We ran PBEsol on SnVNb2O8 (space group Imm2) and found that its magnetic moment is 0.2 μB per atom. When CoZn2Cd2MgO6 (space group Cm) is calculated with PBE, the magnetic moment is 0.3 μB per atom. When a Mn-for-Co substitution in NiCoFe (space group I4mm) (1 out of 9) is calculated with PBEsol, the lattice constant a is 2.453 Å, the lattice constant c is 10.73 Å, the mean distance from the doped site to its 12 nearest neighbours is 2.497 Å and the change in volume per atom is 0.855 %. Experiment gives AlGa2N3 (alloy, P63mc) a band gap of 4.09 eV (film, photoluminescence peak). We ran HSE03 on AlGa2N3 (space group P63mc) and found that its calculated widest gap near the Fermi level is 3.372 eV and its calculated gap between filled and empty levels is 3.372 eV.